DFT results

Measurements on Co2VSi (Fm-3m) find a = 5.65 Å (polycrystal, 295 K, X-ray diffraction). Within LDA, Co2VSi (Fm-3m) is found to have a density of 7.648 g/cc, an average nearest-neighbour interatomic distance of 2.403 Å, a lattice parameter along the a axis of 5.551 Å and a mean distance between the vanadium site and the 8 closest atoms of 2.403 Å.

As measured, GaP (F-43m) has a volume of 20.24 Å³/atom (diffraction). Within optB88-vdW, GaP (Fmm2) is found to have a volume of 24.8 Å³ per atom.